1. ordered Ga0.5Al0.5As0.5Sb0.5 in Pmm2: PBEsol (remark: without LO-TO splitting) highest zone-center phonon frequency 343 cm-1
2. scheelite calcium tungstate: SevenNet-l3i5 (machine-learned potential) (remark: without LO-TO splitting) highest zone-center phonon frequency 851 cm-1; vs experimental value: highest zone-centre phonon = 911 cm⁻¹ (room-temperature Raman scattering)
3. N2 Ru1 Ti1 V2 in Imm2: SevenNet-0 (machine-learned potential) (remark: without LO-TO splitting) highest zone-center phonon frequency 494 cm-1
4. La2O2Te in I4/mmm: PET-OMAD-S (machine-learned potential) (remark: without LO-TO splitting) highest zone-center phonon frequency 361 cm-1
5. Zr4AuCu in I422: MACE-MPA-0 (machine-learned potential) (remark: without LO-TO splitting) highest zone-center phonon frequency 189 cm-1
6. Ac1 Br1 S1 in P4/nmm: PBEsol (remark: without LO-TO splitting) highest zone-center phonon frequency 253 cm-1
7. Pb2CdSnS4 in Pmm2: PBEsol (remark: without LO-TO splitting) highest zone-center phonon frequency 237 cm-1
8. Ba2SeTe in R-3m: PBEsol (remark: without LO-TO splitting) highest zone-center phonon frequency 121 cm-1
9. Gd3RbK2S6 in C2/m: PBEsol (remark: without LO-TO splitting) highest zone-center phonon frequency 261 cm-1
10. Ni1 Pt3 Ta6 in Amm2, -0.75% biaxial strain in the (100) plane: PET-OMat-S (machine-learned potential) (remark: without LO-TO splitting) highest zone-center phonon frequency 181 cm-1
11. Au1 Zn4 Zr1 in P6/mmm: SevenNet-l3i5 (machine-learned potential) (remark: without LO-TO splitting) highest zone-center phonon frequency 217 cm-1
12. SrNiSn2Si in I4mm: PET-OMat-S (machine-learned potential) (remark: without LO-TO splitting) highest zone-center phonon frequency 331 cm-1